First-principles data

Task: estimate the DFT (r2SCAN) result for W incorporated on the Nb sublattice in NbO [Pm-3m, #221] (doped with 16.7% tungsten).
Answer: average DOS within approximately ±0.4 eV of the Fermi level 0.456 states/eV per atom

Q: What does r2SCAN+rVV10 give for FeHf2Ir [P4/mmm, #123]?
A: The average DOS within approximately ±0.4 eV of the Fermi level is 0.567 states/eV per atom, the spin polarization around the Fermi energy is 14.46 % and the maximum local spin moment is 1.619 μB.

Q: What does DFT (PBEsol) give for a neutral Sc vacancy (12-fold site) in Cu6Ga5Sc3 [C2/m, #12] (periodic cell with 28 atoms)?
A: The average DOS within approximately ±0.4 eV of the Fermi level is 0.484 states/eV per atom.

Task: estimate the DFT (PBEsol) result for Ge incorporated on the Sb sublattice in BiSb2Sc4 [I-42d, #122] (1 in every 8 substituted).
Answer: average DOS within approximately ±0.4 eV of the Fermi level 0.938 states/eV per atom

Q: What does HISS give for Cu2EuGa2 [P4/nmm, #129]?
A: The average DOS within approximately ±0.4 eV of the Fermi level is 0.436 states/eV per atom, the spin polarization around the Fermi energy is -3.27 % and the maximum local spin moment is 7.010 μB.

Task: estimate the GFN1-xTB (tight binding) result for a neutral Ge vacancy in Ge3Si [R-3, #148] (periodic cell with 64 atoms).
Answer: average DOS within approximately ±0.4 eV of the Fermi level 0.233 states/eV per atom

Task: estimate the r2SCAN+SOC result for Pd2Se3Sn [P-3m1, #164].
Answer: average DOS within approximately ±0.4 eV of the Fermi level 0.487 states/eV per atom

Task: estimate the hybrid DFT (HSE06) result for Sr incorporated on the Y sublattice (next to 12 Y) in CaY3 [P-6m2, #187] (1 in every 27 substituted).
Answer: average DOS within approximately ±0.4 eV of the Fermi level 1.319 states/eV per atom

Task: estimate the DFT (r2SCAN) result for Ni incorporated on the Pt sublattice in AuPt2Y3Zn3 [P31m, #157] (1 in every 6 substituted).
Answer: average DOS within approximately ±0.4 eV of the Fermi level 0.630 states/eV per atom

Task: estimate the DFT-LDA result for Cd incorporated on the Ag sublattice in AgLaPt4 [F-43m, #216] (1 in every 4 substituted).
Answer: average DOS within approximately ±0.4 eV of the Fermi level 0.538 states/eV per atom

Q: What does HISS give for Fe incorporated on the Rh sublattice (11-fold site) in NbRh5Si [P4/mmm, #123] (1 in every 20 substituted)?
A: The average DOS within approximately ±0.4 eV of the Fermi level is 0.362 states/eV per atom, the spin polarization around the Fermi energy is -3.45 %, the total magnetization of the cell is 1.526 μB and the maximum local spin moment is 3.450 μB.

Task: estimate the PBEsol+SOC result for Co9Nb2Ta [R-3m, #166].
Answer: average DOS within approximately ±0.4 eV of the Fermi level 1.113 states/eV per atom

When CoGeMn (P63/mmc) is measured, the ordered moment is 2.4 μB (hexagonal Ni2In-type, for Mn, NMR).
Q: What does DFT-LDA give for CoGeMn [P6_3/mmc, #194]?
A: The average DOS within approximately ±0.4 eV of the Fermi level is 0.832 states/eV per atom, the spin polarization around the Fermi energy is -15.31 % and the maximum local spin moment is 2.122 μB.

Task: estimate the DFT (PBEsol) result for CaO8V4 [P1, #1] (remark: doubtful: it relaxed to a cell whose proportions differ from the given one's by over 8%).
Answer: average DOS within approximately ±0.4 eV of the Fermi level 0.575 states/eV per atom, spin polarization around the Fermi energy 74.92 % and maximum local spin moment 1.327 μB

Q: What does DFT (r2SCAN) give for Ge2HfTi3 [Fmm2, #42]?
A: The average DOS within approximately ±0.4 eV of the Fermi level is 0.908 states/eV per atom, the Voigt–Reuss–Hill shear modulus is 66.17 GPa, the isotropic Young's modulus in the Voigt–Reuss–Hill (VRH) scheme is 170.7 GPa, the Poisson's ratio (Voigt–Reuss–Hill average) is 0.290, the aggregate compressional wave velocity V_P is 5.416 km/s and the isotropic aggregate V_S is 2.946 km/s.

Task: estimate the HSEsol result for AuCu5Sn4 [P1, #1].
Answer: average DOS within approximately ±0.4 eV of the Fermi level 0.259 states/eV per atom

Q: What does HSE03 give for Ni substituting for Pd in Pd3Se8 [R-3] (1 in 9)?
A: The average DOS within approximately ±0.4 eV of the Fermi level is 0.483 states/eV per atom.

Q: What does hybrid DFT (HSE06) give for Ba substituting for Sr in SrMg4Ge3 [P4/mmm] (1 in 4)?
A: The average DOS within approximately ±0.4 eV of the Fermi level is 0.110 states/eV per atom.

Q: What does HSEsol give for a neutral Zr vacancy (site 2 of 3) in C8Hf5Zr3 [P3m1, #156] (periodic cell with 48 atoms)?
A: The average DOS within approximately ±0.4 eV of the Fermi level is 0.202 states/eV per atom.

Q: What does DFT (r2SCAN) give for Co incorporated on the Ni sublattice in NiSi [Pmmn, #59] (1 in every 16 substituted)?
A: The average DOS within approximately ±0.4 eV of the Fermi level is 0.234 states/eV per atom.

Q: What does r2SCAN+D3(BJ) give for Br incorporated on the S sublattice (site 4 of 7) in Hf3S7SeTa [P3m1, #156] (1 in every 28 substituted) (remark: doubtful: the average over energy may be far from the value at the Fermi level itself, and can even change the other way)?
A: The average DOS within approximately ±0.4 eV of the Fermi level is 0.149 states/eV per atom.

Q: What does hybrid DFT (HSE06) give for In3Se2 [R-3m, #166]?
A: The average DOS within approximately ±0.4 eV of the Fermi level is 0.203 states/eV per atom.

Task: estimate the DFT (r2SCAN) result for Ta incorporated on the Zr sublattice in B1 NZr (1 in every 27 substituted).
Answer: average DOS within approximately ±0.4 eV of the Fermi level 0.318 states/eV per atom

Q: What does DFT-LDA give for SnSi5C2Ge4 [P1]?
A: The average DOS within approximately ±0.4 eV of the Fermi level is 0.216 states/eV per atom.

Task: estimate the DFT-LDA result for Ge substituting for Au in L10 AuCu [P4/mmm] (1 in 16).
Answer: average DOS within approximately ±0.4 eV of the Fermi level 0.291 states/eV per atom

Q: What does r2SCAN+rVV10 give for NbRh3 [Pm-3m]?
A: The average DOS within approximately ±0.4 eV of the Fermi level is 0.583 states/eV per atom.

Q: What does DFT (PBEsol) give for NbMnPd14 [P4/mmm]?
A: The average DOS within approximately ±0.4 eV of the Fermi level is 1.045 states/eV per atom, the spin polarization around the Fermi energy is 0.75 % and the maximum local spin moment is 3.850 μB.

Q: What does r2SCAN+SOC give for As2Nb5P4Ta [Cm, #8]?
A: The average DOS within approximately ±0.4 eV of the Fermi level is 0.219 states/eV per atom.

Q: What does SOGGA give for Cl substituting for O in Y5Ge3O [P63/mcm] (1 in 4)?
A: The average DOS within approximately ±0.4 eV of the Fermi level is 0.474 states/eV per atom.

Q: What does HSE12 give for a neutral Ir vacancy (6-fold site) in Ir3Ni5Si8 [Cm, #8] (periodic cell with 32 atoms)?
A: The average DOS within approximately ±0.4 eV of the Fermi level is 0.146 states/eV per atom.

Q: What does OFR2 give for Si substituting for In (8-fold site) in In10Sn4Bi [I4/m] (1 in 20)?
A: The average DOS within approximately ±0.4 eV of the Fermi level is 0.451 states/eV per atom.

Task: estimate the DFT (r2SCAN) result for the neutral N self-interstitial in CaHf3N4 [P6_3/mmc, #194] (periodic cell with 48 atoms).
Answer: average DOS within approximately ±0.4 eV of the Fermi level 0.205 states/eV per atom